First-principles data

compound & symmetry & system & observed & method & magnetic moment [μB per atom] \\
\hline
MnSe & P63/mmc & spins 90° spiral & - & HISS & 0.0 \\
AsSU & P4/nmm & - & saturation moment per atom = 0.39 μB (4.2 K, spontaneous moment from easy-axis magnetisation) & r2SCAN & 0.9 \\
CrO4V & C2/m & on the lattice of NiVO4 & - & HSE06 & 0.5 \\
Al3CoNi2 & P3m1 & - & - & r²SCAN+SOC & 0.3 \\
Fe4MnPt & Cmmm & - & - & HSE06 & 2.8 \\
AlCoCuRu & P4mm & +6.75% shear strain between [001] and [110] & - & rev-vdW-DF2 & 0.4 \\
CoCuFeNi & Pmm2 & -1.5% biaxial strain in the (001) plane & - & PBEsol & 1.2 \\
SrLaVO4 & Fmm2 & - & - & HSE06 & 0.3 \\
Al2NdNi & Cmcm & +2% uniaxial strain along [001] & - & BEEF-vdW & 0.9 \\
Gd3In5O12 & Ia-3d & - & - & PBEsol+SOC & 1.0 \\
KNdSe2 & R-3m & - & - & PBEsol+SOC & 0.7 \\
Pu4As3P & Pm-3m & +1.5% biaxial strain in the (001) plane & - & AM05 & 2.5 \\
Co2RuNiCu3 & Fmm2 & I4mm order with 40% unlike pairs & - & vdW-DF2 & 0.3 \\
Co3MnNi3Pt & Amm2 & +1.5% biaxial strain in the (010) plane & - & r2SCAN & 1.5 \\
CuNiRh4 & P3m1 & - & - & vdW-DF-cx & 0.3 \\
Br3V & C2/m & spins ferromagnetic & - & HSE06+D3(BJ) & 0.5 \\
F6FeGaRb & P312 & +1.2% shear strain between [0001] and [1-100] & - & PBEsol+SOC & 0.4 \\
CoCu2GaSe4 & Fmm2 & spins parallel & - & r2SCAN & 0.3 \\
Ba2PbRuS6 & P4/mmm & at 1 GPa & - & mBEEF & 0.3 \\
CoCs5O2Se & P4/mmm & - & - & MS-PBEl & 0.2 \\
CrMg2O6Sc & C2/m & - & - & PBEsol & 0.1 \\
BrFeO2 & C2/m & - & - & r2SCAN & 0.0 \\
Mn4FePtPd4 & P4mm & on the lattice of Mn4FePtNi4 & - & r2SCAN & 2.1 \\
CoRh & Pnma & on the lattice of CoNi & - & r²SCAN+rVV10 & 1.1 \\
Cr2S8Sr3 & R-3m & - & - & r2SCAN & 0.2 \\
Co4RhNi & P-6m2 & - & - & vdW-DF & 1.3 \\
Fe2NNiPt & P4/mmm & at 10 GPa & - & M06-SX & 1.4 \\
hexagonal Gd2O2S & - & +0.75% biaxial strain in the (11-20) plane & - & r2SCAN & 2.8 \\
CoGeTi & P-62m & -0.8% uniaxial strain along [0001] & - & r2SCAN & 0.2 \\
AlC3Ti5V & R3m & - & - & BEEF-vdW & 0.0 \\
Ni5Pd2Pt2 & C2/m & - & - & r2SCAN & 0.6 \\
DyNbO4 & C2/c & - & - & HSE06 & 0.8 \\